ZrPt2S3Se3 (space group Cm) | rVV10 | lowest Γ-point phonon frequency excluding acoustic modes (imaginary reported as negative): 28.12 cm-1
Sb₂Te₂Se (space group Immm) | DFT-LDA (remark: without LO-TO splitting) | maximum zone-center phonon frequency (no LO-TO splitting): 155 cm-1 [measured: Sb2Te2Se (rhombohedral tetradymite-type, R-3m): highest zone-centre phonon = 168 cm⁻¹ (300 K, polarised micro-Raman)]
ε-NiIn (space group P6/mmm) | HSEsol (remark: without LO-TO splitting) | maximum zone-center phonon frequency (no LO-TO splitting): 253 cm-1
CdV₂O₆ (space group C2/m) | HSE | calculated E_g^dir: 4.071 eV
In₃Al₃P₅As (space group Cm) | HSE (remark: without LO-TO splitting) | maximum zone-center phonon frequency (no LO-TO splitting): 440 cm-1
WSTe (space group P3̄m1) | rVV10 (remark: without LO-TO splitting) | maximum zone-center phonon frequency (no LO-TO splitting): 338 cm-1
Sr₂RuAlO₆ (space group Fm3̄m), under biaxial strain of +0.5% in the (001) plane | GGA-PBEsol (remark: not the ground state) | total magnetic moment per atom: 0.25 μB/atom
Rb₂LiBi (space group Cmcm), under biaxial strain of -2% in the (001) plane | PET-OMat-S (machine-learned potential) (remark: without LO-TO splitting) | maximum zone-center phonon frequency (no LO-TO splitting): 400 cm-1
Ta₂W (space group I4/mmm) | HSE | density of states N(E) averaged over approximately E_F ± 0.2 eV: 0.753 states/eV per atom | average electron speed at the Fermi level: 6.214 10⁵ m/s
ZrCu₃NiGa (space group R3m) | r²SCAN+rVV10 | volume: 13.3 Å3/atom
MgSnP₂O₈ (space group C2/m), under biaxial strain of -1.5% in the (100) plane | r²SCAN | unit-cell parameter a: 7.994 Å | b-axis length: 5.186 Å | c lattice constant: 6.459 Å | density ρ: 4.130 g/cm³ | average nearest-neighbor distance: 1.605 Å | shortest Mg–X distance (X in the first shell): 1.969 Å
La₂Si₂Te (space group R3̄m) | r²SCAN | c-axis resistivity scaling figure of merit (ρ_0λ): 262.9 10⁻¹⁶ Ω m²
TiMnCoSn (space group F4̄3m), under biaxial strain of +3% in the (001) plane | HSE (remark: doubtful) | calculated E_g^dir: 1.168 eV
Mg₅SeTe₄ (space group I4̄m2) | r²SCAN+D3(BJ) | hole effective mass (harmonic mean over directions): 0.539 m₀
MgInAlS4 (space group I-4) | PET-OMAD-S (machine-learned potential) | volume: 23.4 Å3/atom
C₂Si₃ (space group Cm) | r²SCAN | density of states N(E) averaged over approximately E_F ± 0.4 eV: 0.206 states/eV per atom | highest Γ-point phonon frequency of the simulation cell: 990.5 cm-1
BaMoF6 (space group R-3m) | optB86b-vdW | largest local spin magnetic moment μ_spin: 1.675 Bohr magnetons
Al₈Sb₅As₃ (space group R3) | r²SCAN+D4 | electron effective mass: 0.06 m₀
Nb₂O₃ (space group C2/c) | SCAN | density of states N(E) averaged over approximately E_F ± 0.2 eV: 0.255 states/eV per atom
Sc2Tl2SSe3 (space group P3m1) | PET-OMAD-S (machine-learned potential) | lowest Γ-point phonon frequency excluding acoustic modes (imaginary reported as negative): 34.88 cm-1
Zn₃SbI₃ (space group Pm) | r²SCAN+D3(BJ)-ATM (remark: without LO-TO splitting) | maximum zone-center phonon frequency (no LO-TO splitting): 249 cm-1
ZrAs (space group P63/mmc), started as NiAs type | HSE | calculated E_g: 0.00 eV
Ta₃CrRu₄ (space group Im3̄m) | PET-OMat-S (machine-learned potential) | longitudinal wave velocity of the polycrystalline aggregate: 4.678 km/s | shear sound speed (polycrystalline): 1.950 km/s | Debye temperature from elastic constants: 263.7 K
Li₂YO₆I (space group R3̄), under 12 GPa pressure | r²SCAN | volume change: -8.337 %
TaSe₂H (space group R3m), in the unit cell of TaS₂H | DFT-LDA | lowest Γ-point phonon frequency excluding acoustic modes (imaginary reported as negative): 168.9 cm-1
Cd₂HfSnO₆ (space group R3) | GGA-PBEsol | static dielectric constant κ: 21.2
Ti₃WAl₂ (space group P3̄m1) | r²SCAN+SOC | enthalpy of formation: -0.38 eV atom⁻¹
CdHg4Zn3S8 (space group R3m) | GGA-PBEsol | calculated E_g^dir: 0.162 eV
Ag2HgGeTeSSe2 (space group P1) | r²SCAN | average distance from Te to its 4 nearest neighbors: 2.744 Å
Sc₂S₃ (space group R3̄c) | GGA-PBEsol | volume: 20.6 Å3/atom
NiCu₆Zn (space group P4/mmm) | GGA-PBEsol (remark: without LO-TO splitting) | maximum zone-center phonon frequency (no LO-TO splitting): 260 cm-1
Nb₂Zr₄B₃C (space group C2) | PET-OMAD-S (machine-learned potential) | volume: 15.4 Å3/atom